DFT results

GaBP2 (Cm) by WC (remark: doubtful: it includes the strain energy of another functional's geometry) => formation energy -0.2 eV per atom
SrAuSb (P-6m2), ε_[11-20] = -1.6%, uniaxial by r²SCAN => atomic volume 28 Å³ per atom [observed: unstrained SrAuSb (P63/mmc): volume = 27.40 Å³/atom (diffraction)]
GeS2 (Ibam) by rev-vdW-DF2 => atomic volume 26 Å³ per atom [observed: GeS2 (I-42d): volume = 22.88 Å³/atom (diffraction)]
KCdCl2Br (P4/mmm) by rev-vdW-DF2 => atomic volume 30 Å³ per atom
LiNaNb2O6 (Pmm2) by r²SCAN => mass per unit volume 4.126 g/cm³, mean nearest-neighbour distance 1.965 Å, a-axis length 3.907 Å, length of lattice vector b 7.830 Å, cell length c 4.101 Å, average of the 12 shortest interatomic distances from the Li site 2.700 Å
Ti2MoAl5 (Pmmm) by MS-B86bl => calculated VBM–CBM gap 0.0 eV
PbS2 (Fd-3m) by r²SCAN (remark: without LO-TO splitting) => highest phonon wavenumber at q = 0 (without LO–TO splitting) 279 1/cm
FrNa2AsTe4 (I-42m) by PET-MAD-S 1.6 (machine-learned potential) => Hill-averaged shear modulus G_H 4.90 GPa, E_Hill 13.40 GPa, C11 31.76 GPa, C12 16.19 GPa, C13 11.17 GPa, C33 18.92 GPa
Cu2GeSSe2 (Cmc2_1) by r²SCAN (remark: doubtful) => directionally averaged hole effective mass (harmonic mean) 1.014 m₀
CsAgMgTe2 (I-4m2), ε_[100] = +1.5%, uniaxial by B3LYP => calculated direct band gap 2.870 eV
SrYPtGa (Amm2) by GGA-PBEsol (remark: without LO-TO splitting) => highest phonon wavenumber at q = 0 (without LO–TO splitting) 178 1/cm
MgZr2Al (P4/mmm) by GGA-PBEsol => formation energy -0.2 eV per atom
SrMg2PtPb (Fmm2) by r²SCAN+SOC => atomic volume 25 Å³ per atom
Hf4NiGa (I422) by r²SCAN => mass per unit volume 12.50 g/cm³, mean nearest-neighbour distance 2.725 Å, a-axis length 6.585 Å, cell length c 5.162 Å, average of the 10 shortest interatomic distances from the Ga site 2.754 Å
SnO2 (I4/m), on the lattice of PbO2 by r²SCAN => frequency of the lowest Γ-point optical mode (negative values denote imaginary frequencies) 77.16 1/cm
Pt6In2N (Fm-3m) by r²SCAN+SOC => atomic volume 16 Å³ per atom